* Sb2AlP3 [#119]: DFT (LDA) (remark: doubtful: it includes the strain energy of another functional's geometry) formation energy 0.1 eV atom⁻¹
* Sc2GaC2 [I4/mmm]: PET-OMAD-S (machine-learned potential) formation energy -0.4 eV atom⁻¹
* PdSiGe [#119]: rVV10 formation energy 0.1 eV atom⁻¹
* ordered Ta0.5Nb0.5Ru [#123]: r2SCAN+rVV10 formation energy -0.3 eV atom⁻¹
* ZnAl2Te4 [#82]: DFT (LDA) formation energy -0.4 eV atom⁻¹
* RuCoAl2 [#123]: DFT-PBEsol formation energy -0.6 eV atom⁻¹
* sinoite (Si2N2O): DFT-PBE formation energy -1.6 eV atom⁻¹ [lab value: formation enthalpy -888 kJ/mol (powder, 298.15 K, Knudsen-cell mass spectrometry)]
* ZrPtGe [#216]: DFT-PBE formation energy -1.0 eV atom⁻¹
* ZnSiN2 [#156]: DFT-PBEsol formation energy -0.6 eV atom⁻¹
* Ga2InP3 [#156]: DFT-PBE formation energy -0.3 eV atom⁻¹
* Ni3In2S2 shandite: DFT-PBE formation energy -0.4 eV atom⁻¹
* half-Heusler ScAuSn [#216]: SCAN (remark: doubtful: it includes the strain energy of another functional's geometry) formation energy -1.1 eV atom⁻¹
* Li2CaGeO4 [#121]: DFT-PBEsol formation energy -2.4 eV atom⁻¹
* NiAs-type CoAs: DFT-PBEsol formation energy -0.3 eV atom⁻¹ [lab value: CoAs (CoP type, Pnma): formation enthalpy -13.6 kcal/mol (298 K)]
* ordered Mg0.5Zn0.5Te [#156]: DFT-PBEsol formation energy -0.6 eV atom⁻¹
* Nb2CSn MAX phase: DFT-PBEsol formation energy -0.5 eV atom⁻¹
* W2Si3 [#139]: DFT-r2SCAN formation energy -0.1 eV atom⁻¹
* delafossite LaCuO2: DFT-PBEsol formation energy -2.3 eV atom⁻¹
* Ru2GeTi [P4/mmm]: DFT-PBEsol formation energy -0.6 eV atom⁻¹
* TaVMoC2 [#160]: DFT-PBE (remark: doubtful: it includes the strain energy of another functional's geometry) formation energy -0.4 eV atom⁻¹
* ordered Li2Se0.5S0.5 [#166], 1 + 1 superlattice: DFT-PBEsol formation energy -1.3 eV atom⁻¹
* TiAgAl [#107]: DFT-PBEsol formation energy -0.2 eV atom⁻¹
* chalcopyrite LiAlTe2: DFT-r2SCAN (remark: doubtful: it includes the strain energy of another functional's geometry) formation energy -0.9 eV atom⁻¹
* GaIn2 [#225]: DFT-PBEsol formation energy 0.1 eV atom⁻¹